PET-OMat-S (machine-learned potential) predicts that RbCaVI2Cl4 (C2) has a V/N of 35.8 A^3/atom.
PET-OMAD-S (machine-learned potential) predicts that Ta6Nb5 (C2/m) has a V/N of 17.6 A^3/atom.
BEEF-vdW gives the V-Fe-Ir compound V₆FeIr (Pm3̄, No. 200) a V/N of 13.2 A^3/atom.
r²SCAN+rVV10 predicts that cubic potassium fluorogermanate has a V/N of 14.5 A^3/atom. In experiments on K2GeF6 (P-3m1), the volume is 14.13 Å³/atom (diffraction).
HISS predicts that the Hf-Ag compound HfAg₅ (P4/mmm, No. 123) has a V/N of 18.4 A^3/atom.
GGA-PBEsol predicts that the Nb-Pt-Cu compound NbPtCu₄ (F4̄3m, No. 216) has a V/N of 12.7 A^3/atom.
MACE-MPA-0 (machine-learned potential) predicts that Cr4InAlC2 (P-6m2) has a V/N of 11.9 A^3/atom.
BEEF-vdW gives Hf₃Ta₄TiSi₄ (hafnium tantalum titanium silicide) (Amm2, No. 38) a V/N of 16.9 A^3/atom.
MACE-MPA-0 (machine-learned potential) predicts that SrAg4 (Fmmm) has a V/N of 24.3 A^3/atom.
SG4 predicts that the Pd-Ru compound PdRu₆ (C2/m, No. 12) has a V/N of 13.5 A^3/atom.
r²SCAN gives Sc₃GaO (scandium gallium oxide) (P6₃/mmc, No. 194) a V/N of 16.6 A^3/atom.
GGA-PBEsol predicts that the Ca-Mg-Au-In compound CaMgAuIn (C2/m, No. 12) has a V/N of 23.3 A^3/atom.